First-principles data

At the HSE06 level, the (11-20) LiCrSe2 surface (space group P-3m1) (10.9 Å thick film) shows a mean distance to the closest neighbouring atom of 2.498 Å, a z_max − z_min of the slab's atomic positions of 9.410 Å and a minimum distance between any two atoms of 2.417 Å. According to r²SCAN+D3(BJ), K2Rb2CdP2 (space group R3m) has a CBM effective mass of 0.29 m_0. According to PBEsol, the Sb_Bi defect in SrBiNO5 (space group P1) (on 1 of 4 sublattice sites) (remark: doubtful: it relaxed to a cell whose proportions differ from the given one's by over 8%) has a substitution energy of -0.38 eV. According to r²SCAN, LaBiIn2O6 (space group Pmn21) has an energy of mixing ΔE_mix (reference states: LaInO3 and BiInO3, both in space group Pnma) of 5.197 meV per atom. At the r²SCAN+D3(BJ)+SOC level, the Ta_Ru[0] defect (8-fold site) in Ti3TaRu4 (space group P4/mmm) (32-atom supercell, referenced to the pure elements) (remark: doubtful: it includes the strain energy of another functional's geometry) shows an E_f of 1.63 eV. At the r²SCAN level, the (010) surface of CaZnAs (space group C2/m) (4.2 Å film) shows a calculated lowest direct band-gap energy E_dir of 0.831 eV. At the HSE06 level, the (0001) surface of In2Sn7 (space group P-31m) (8.6 Å film) shows a DOS within ~0.2 eV of E_F of 0.415 states/eV per atom. At the HSE06 level, Nb3V3C4 (space group Amm2) shows a calculated band-gap energy of 0.00 eV. At the HSEsol level, the (100) SrMg2Zn2 surface (space group I4/mmm) (6.6 Å thick film) shows a DOS within ~0.2 eV of E_F of 0.533 states/eV per atom. At the HISS level, Ta2W3Mo2 (space group C2/m) shows a DOS within ~0.4 eV of E_F of 0.419 states/eV per atom. At the PBE0@PBE level, the S_Se defect in a sheet of GaSe (on 1 of 18 sublattice sites) shows an electron affinity (EA) of 3.00 eV. According to PBEsol, the (110) Sc4AuSe3 surface (space group P2/c) (9.8 Å thick film) has a surface energy σ of 1.12 J m-2. According to r²SCAN, the H_i[0] defect in Hf2V2C3N (space group Pmmm) (32-atom supercell, referenced to the pure elements) has an E_f of 1.28 eV. According to r²SCAN, the (11-20) RuO3 surface (space group P6_322) (11.8 Å thick film) has a surface energy σ of 0.69 J m-2. According to HSE06, the C_O defect (next to 1 Sn) in Ruddlesden-Popper Ba2SnO4 (space group I4/mmm) (on 1 of 20 sublattice sites) has a calculated largest E_g near the Fermi energy of 2.540 eV, a calculated energy gap between occupied and unoccupied states of 2.540 eV, a M_tot per cell of 2 μB and a largest local spin magnetic moment μ_spin of 1.194 μB. At the r²SCAN level, the (100) surface of Al2BP3 (space group Imm2) (3.6 Å film) shows an ionization energy of 6.03 eV. According to optB88-vdW, a neutral La vacancy (next to 2 Pd and 1 Pt) in La8PtPd5 (space group I-4) (28-atom cell, from the pure elements) (remark: doubtful: it includes the strain energy of another functional's geometry) has an E_f of 1.62 eV. According to r²SCAN, the (010) Hf2Ti3Ge4 surface (space group P2_1/c) (3.4 Å thick film) has a surface energy σ of 2.19 J m-2. At the r²SCAN level, Ca2Ir2RuAu (space group C2/m) (remark: doubtful: the cell and its end members may not have kept one structure) shows an energy of mixing ΔE_mix (reference states: CaIrAu and CaIrRu, both in space group Imma) of -7.950 meV per atom. According to vdW-DF3-opt1, the (100) surface of TaNi5 (space group Cmmm) (7.2 Å film) has a DOS within ~0.2 eV of E_F of 0.868 states/eV per atom. According to HSE06, the V_Mg[0] defect in MgSn3 (space group I4/mmm) (32-atom cell, Mg-rich growth conditions) (remark: doubtful: it includes the strain energy of another functional's geometry) has an E_f of 0.53 eV. According to r²SCAN, the Hf_i[0] defect in Hf2Nb2C3 (space group P-1) (35 atoms/cell) has a largest atomic shift in the host crystal of 3.259 Å. At the r²SCAN level, the (001) surface of Hf5Ru6Sn (space group Immm) (6.8 Å film) shows a surface energy σ of 2.75 J m-2. At the PBEsol level, MnP-type PtSi shows a V/N of 14.9 Å³/atom. Measurements on it find a volume of 14.95 Å³/atom (diffraction). According to PBEsol, the (11-20) CaCu2Si surface (space group R-3m) (8.1 Å thick film) has a surface energy σ of 1.26 J m-2. According to r²SCAN+D3(BJ)-ATM, the (010) SrRhZn surface (space group Pnma) (9.0 Å thick film) has a WF of 3.04 eV. At the r²SCAN level, the (111) Y2FeGa6 surface (space group Fm-3m) (9.9 Å thick film) shows a DOS within ~0.2 eV of E_F of 0.412 states/eV per atom and a largest local spin magnetic moment μ_spin of 2.668 μB. At the HSE06 level, the Ge_Sn defect in SnB2O3F2 (space group P31m) (on 1 of 8 sublattice sites) (remark: doubtful: it includes the strain energy of another functional's geometry) shows a substitution energy of 0.62 eV. According to EAM (force field), Co3PdNi3 (space group I4mm) has a wavenumber of the lowest-lying optical phonon at the Brillouin zone centre (negative if imaginary) of 81.33 cm-1. At the r²SCAN level, the Bi_Ca defect (site 1 of 3) in breyite (CaSiO3) (space group P-1) (on 1 of 6 sublattice sites) shows a lattice constant a of 6.693 Å, a cell length b of 6.724 Å, a length of lattice vector c of 9.603 Å, a doped-site bond distance d_avg, averaged over the 6 nearest neighbours of 2.593 Å and a relative change in volume per atom of 3.966 %. At the AM05 level, Br substituting for Te (4-fold site) in Rh3Te8 (space group R-3) (1 in 24) shows a DOS within ~0.4 eV of E_F of 0.361 states/eV per atom. At the HSE06 level, the Rh_i[0] defect in Mg2RhAl4Ge2 (space group C2/m) (36 atoms/cell) shows a DOS within ~0.4 eV of E_F of 0.150 states/eV per atom.